Calculated properties

Task: estimate the PBEsol result for tetragonal CNbW (P4/nmm) (remark: without LO-TO splitting).
Answer: top optical phonon 717 cm⁻¹

Task: estimate the LDA result for zinc-blende AlAs (F-43m) (at 4 GPa).
Answer: volume 21.5 Å³ per atom
When AlAs (F-43m) at ambient pressure is measured, the volume is 22.67 Å³/atom (diffraction).

Task: estimate the PET-OMAD-S (machine-learned potential) result for cubic PS3Y4 (Pm-3m).
Answer: shear modulus (Hill average) 45.90 GPa, Young's modulus (Hill average) 117.9 GPa, highest zone-centre vibration of the computed cell 310.9 cm⁻¹, energy of mixing from YS and YP in the Fm-3m structure -34.95 meV/atom, Poisson's ratio (Hill average) 0.284 and longitudinal speed of sound in a polycrystal 5.616 km/s

Task: estimate the revPBE result for cubic Ir3Si (Pm-3m) (constrained to the Ni3Si lattice).
Answer: density of states within about 0.2 eV of the Fermi level 0.666 states/eV per atom

Q: What does LDA give for AuAg2Sn (P-6m2) (remark: doubtful)?
A: The density of states within about 0.2 eV of the Fermi level is 0.303 states/eV per atom and the mean Fermi velocity is 10.15 10⁵ m/s.

Q: What does LDA give for hexagonal Ga2Y (P6/mmm) (constrained to the YSi2 lattice)?
A: The lowest optical phonon at the zone centre (negative if imaginary) is 26.02 cm⁻¹.

Task: estimate the PBE result for shandite-type Ni3S2Sn2 (R-3m).
Answer: density of states within about 0.2 eV of the Fermi level 0.499 states/eV per atom

Q: What does PBEsol give for matlockite-type BaClF?
A: The lattice constant a is 4.359 Å, the lattice constant c is 7.188 Å, the density is 4.664 g/cm³ and the mean distance to the nearest neighbour is 2.815 Å.
Measurements on it find a = 4.39, c = 7.23 Å (E0_1 type) and a density of 4.51 g/cm³ (tetragonal, 291 K).

Q: What does PBE give for tetragonal AlIn2P2Sb (I-4m2)?
A: The calculated band gap is 0.40 eV.

Q: What does PBEsol give for W2Al3 (I4/mmm)?
A: The elastic constant C33 is 291.4 GPa, the elastic constant C44 is 110.8 GPa, the Drude plasma energy (mean over directions) is 4.525 eV, the Drude plasma energy (in the basal plane) is 4.762 eV, the Drude plasma energy (along c) is 4.008 eV and the resistivity times mean free path, ρλ (mean over directions) is 12.22 10⁻¹⁶ Ω m².

Task: estimate the PBEsol result for Cu3Ni (P-6m2).
Answer: bulk modulus 181 GPa

Task: estimate the PET-OMAD-S (machine-learned potential) result for AlH3 (R-3c).
Answer: shear modulus (Hill average) 21.83 GPa, Young's modulus (Hill average) 54.00 GPa, elastic constant C11 73.18 GPa, elastic constant C12 -9.26 GPa, elastic constant C13 29.39 GPa and elastic constant C33 82.96 GPa

Q: What does PBEsol give for tetragonal Ru3Ti2W (P4/mmm)?
A: The bulk modulus is 265 GPa.

Q: What does LDA give for LiMgRhSn (F-43m)?
A: The volume is 15.5 Å³ per atom.

Task: estimate the MACE-MPA-0 (machine-learned potential) result for 2H-silicon carbide (+1.6% biaxial strain parallel to (11-20), zero out-of-plane strain).
Answer: energy relative to the unstrained cell 9.319 meV/atom and mean in-plane stress, positive in tension 8.535 GPa

Task: estimate the MACE-MPA-0 (machine-learned potential) result for face-centered cubic platinum (-1.2% equibiaxial strain in (001)).
Answer: energy relative to the unstrained cell 2.558 meV/atom and mean in-plane stress, positive in tension -2.281 GPa